Computed values

## Cd2SeTe (R-3m)
DFT-PBE results
mean density of states in a window of roughly ±0.2 eV centred on E_F: 0.322 states/eV per atom
Fermi-surface average of v_F: 4.353 10⁵ m/s

## PtSi (Pm-3m), at 1.5 GPa
DFT-PBE results
mean atomic volume: 15 Å^3/atom
experiment: PtSi (Pnma) at ambient pressure: volume 14.79 Å³/atom (diffraction)

## ZrSiO4 (R-3m)
SevenNet-0+D3(BJ) (machine-learned potential) results
mean atomic volume: 23 Å^3/atom
experiment: ZrSiO4 (I41/amd): volume 10.88 Å³/atom (diffraction)

## SnSi2 (Imm2), +1.12% shear strain between [010] and [001]
DFT-PBE results
strain energy E_s: 0.527 meV atom⁻¹
stress in shear: 0.600 GPa

## Te2V2O9 (Fdd2), biaxial ε_∥ = +3%, (001) plane
DFT-PBE results
calculated band gap: 2.1 eV
experiment: unstrained Te2V2O9 (Fdd2): band gap 2.0 eV (single crystal, absorption edge)

## DyKS2 (R-3m)
DFT (LDA) results
mean density of states in a window of roughly ±0.2 eV centred on E_F: 3.690 states/eV per atom
Fermi-surface average of v_F: 0.176 10⁵ m/s
degree of spin polarisation around E_F: -100 %
largest local spin magnetic moment μ_spin: 4.807 Bohr magnetons

## CdNiCs6O2 (P-6m2), biaxial ε_∥ = -0.5%, (10-10) plane
DFT-PBE results
largest local spin magnetic moment μ_spin: 0.762 Bohr magnetons
average in-plane normal stress (+ tensile, − compressive): -0.062 GPa

## CdY2P2Br2 (R3m)
TPSS results
remark: doubtful: it includes the strain energy of another functional's geometry
E_f: -1.2 eV per atom